First-principles data

formula	symmetry	case	lab value	method	remark	calculated band gap [eV]
penroseite (nickel diselenide)	-	-	-	vdW-DF3-opt2	-	0.00
B3 beryllium telluride	-	r2SCAN-optimized structure	band gap = 2.8 eV (indirect)	HISS	-	2.96
rutile NiF2	P42/mnm	-	band gap = 9.0 eV	OFR2	-	2.14
h-holmium manganite	-	-	optical gap = 1.35 eV (powder, absorption edge)	vdW-DF-cx	4f levels left out	0.59